First-principles data

Calculations on C2H7N7O3 (space group Fdd2) with r²SCAN+rVV10 yield a N 2p PDOS per atom integrated over occupied states of 3.1 and a nitrogen 2p band centre (filled states only, valence band top at zero) of -5.37 eV.
Calculations on BiNiNbO5 (space group P-1) with r²SCAN+U yield a splitting between the top valence band and the next same-spin band of 0.07 eV.
With r²SCAN+rVV10, we obtain for C17H9Cl2NO3Zn (space group P-1) an energy above the convex hull of 237 meV/atom, an atomisation energy per atom of 5.40 eV atom⁻¹ and a mass density of 1.91 g/cc.
With r²SCAN, we obtain for Zr2Si (dizirconium silicide) (space group I4/mcm) a shear modulus μ of 95.2 GPa, a modulus of elasticity of 230 GPa, a Poisson's ratio ν of 0.21, a mass density of 6.01 g/cc, a K of 132 GPa and a universal anisotropy of 0.13. Measurements on Zr2Si (I4/mcm) find a density of 6 g/cm³ (C16).
Calculations on CdCm6Si2S14 (space group P3) with r²SCAN yield an average net Bader charge per Cd atom of 0.92 e, a mean net Bader charge per curium atom of 1.90 e, an average net Bader charge per Si atom of 2.71 e and an average net Bader charge per S atom of -1.27 e.
Calculations on KMgHBr2 (space group P4/mmm) with r²SCAN yield a hole effective mass in the ab plane of 0.90 m_e and a mh* along c of 1.1 m_e.
With r²SCAN, we obtain for La3Au8Sn3 (space group Immm) a density of states at the Fermi level of 0.41 per eV per atom.
Calculations on Ge3N4 (trigermanium tetranitride) (space group I-43d) with r²SCAN yield an effective mass of electrons of 0.23 m_e.
Calculations on SrPbMnBr6 (space group P-31c) with HSE06 yield a max. abs. magnetic moment per Mn atom (within atomic spheres) of 4.57 μB.
With r²SCAN, we obtain for Ru3PdAl4 (space group Pmmm) (remark: metallic, and in good metals electrons carry most of the heat) an electronic thermal conductivity κe at 300 K estimated using the Wiedemann-Franz law of 81 W m⁻¹ K⁻¹, a ratio of bulk to shear moduli (K/G) of 1.77, a speed of longitudinal sound waves of 6.76 km/s, a transverse sound velocity of 3.84 km/s, an average elastic wave velocity vm of 4.27 km/s, a θD of 535 K and a lower limit of lattice thermal conductivity of 1.4 W m⁻¹ K⁻¹.
With r²SCAN, we obtain for Sr2IrAu3Sn4 (space group P-4m2) a Vzz(Sr) of -1.10 ×10²¹ V/m², an EFG asymmetry (Sr) of 0.20, an absolute value of eQV_zz/h at the strontium nucleus of 8.10 MHz and a highest Sr NQR frequency of 1.34 MHz.
Calculations on CaTiW(PO4)3 (space group Cc) with r²SCAN+U yield an on-site magnetic moment m_Ti of -0.70 μB and an on-site magnetic moment m_W of 0.93 μB.
Calculations on ZrVO2Cl2 (space group Pmm2) with r²SCAN+U+rVV10 yield an E_form of -2.55 eV atom⁻¹.
With r²SCAN+rVV10, we obtain for SbS2 (space group C2/m) an elastic constant C46 of -8.3 GPa.
With r²SCAN, we obtain for AcV3O9 (space group C2221) an Ac 6d PDOS per atom integrated over occupied states of 0.9, an actinium 6d band centre (filled states only, valence band top at zero) of -2.62 eV, an Ac 5f PDOS per atom integrated over occupied states of 0.4, an actinium 5f band centre (filled states only, valence band top at zero) of -1.96 eV, a V 3d PDOS per atom integrated over occupied states of 2.9 and a vanadium 3d band centre (filled states only, valence band top at zero) of -3.17 eV.
With r²SCAN+rVV10, we obtain for C15H15N5O2 (space group P-1) an E_form of 0.01 eV atom⁻¹.
Calculations on NiMnCr2O6 (space group R3) with r²SCAN+U yield an ab-plane effective electron mass of 4.7 m_e and a me*[001] of 8.7 m_e.
Calculations on Ag3RuI2F6 (space group C2/m) with HSE06 yield a calculated bandgap energy of 0.87 eV.
Calculations on Ba8Ge2P (space group C2/m) with r²SCAN yield a log-log slope of magnetic moment versus volume of 0.97 and a K of 15.4 GPa.
With r²SCAN, we obtain for Ca2Rh5ZnB2 (space group P4/mbm) an average net Bader charge per Ca atom of 1.30 e, an average net Bader charge per Rh atom of -0.54 e, an average net Bader charge per Zn atom of 0.22 e and an average net Bader charge per B atom of -0.06 e.
With r²SCAN, we obtain for Ta5Ru3 (space group Cmmm) a Drude plasma frequency of 3.83 eV, a vF,rms of 4.26 ×10⁵ m/s, a λ × ρ0 of 15.8 ×10⁻¹⁶ Ω m², a lowest plasma frequency ωp of 3.17 eV, a ħω_p (max) of 4.18 eV and a ρλ along the most favorable axis of 13.4 ×10⁻¹⁶ Ω m².
With HSE06, we obtain for TlUF5 (space group P2_1/c) a calculated bandgap energy of 3.41 eV.
Calculations on HgO2 (space group Pbca) with r²SCAN+rVV10 yield a mean atomic volume of 14.5 A^3/atom. When HgO2 (Pbca) is measured, the volume is 14.62 Å³/atom (diffraction).
With r²SCAN, we obtain for La2Pd3AuZn4 (space group P-4m2) a calculated bandgap energy of 0.00 eV.
With r²SCAN+SOC, we obtain for Li3NbO4 (trilithium niobate) (space group Pmn2_1) a magnitude of the valence-band spin splitting of 23 meV and a spin-orbit-induced spin splitting in the conduction band of 2 meV.
Calculations on NbVAu (space group P-1) with r²SCAN yield a log-log slope of magnetic moment versus volume of 5.88 and a K of 153 GPa.
Calculations on Na2TiO2S (space group C2/c) with r²SCAN yield an effective mass of electrons of 2.90 m_e.
With r²SCAN, we obtain for Co2PdSe4 (space group C2/m) a worst-axis ρ0λ of 35.3 ×10⁻¹⁶ Ω m².
With r²SCAN shifted to the HSE06 gap, we obtain for RaSr2OsO6(O2) (space group P2/m) a RI (long-wavelength limit) of 2.56, a clamped-ion dielectric permittivity ε(∞) of 6.53, a refractive index at 589 nm of 2.70, an optical anisotropy Δn in the long-wavelength limit of 0.135, a birefringence at a wavelength of 589 nm of 0.619 and a direct absorption edge (α = 1 μm⁻¹) of 1.31 eV.
With r²SCAN+rVV10, we obtain for Ta2PtSe2S4 (space group C2/m) a Pt 5d PDOS per atom integrated over occupied states of 8.6, an occupied Pt 5d band center relative to the Fermi level of -3.55 eV, a Ta 5d PDOS per atom integrated over occupied states of 3.7, a Se 4p PDOS per atom integrated over occupied states of 4.3, an occupied Se 4p band center relative to the Fermi level of -3.48 eV and a S 3p PDOS per atom integrated over occupied states of 4.4.
Calculations on In2Ta3S6 (space group R32) with r²SCAN yield a CIELAB lightness of 62, a redness (a*) of 7, a colour coordinate b* of -11 and a C* value in CIELAB color space of 13.
With r²SCAN+SOC, we obtain for Tl2BaCeSe4 (space group P2/m) a r²SCAN bandgap including SOC of 0.11 eV.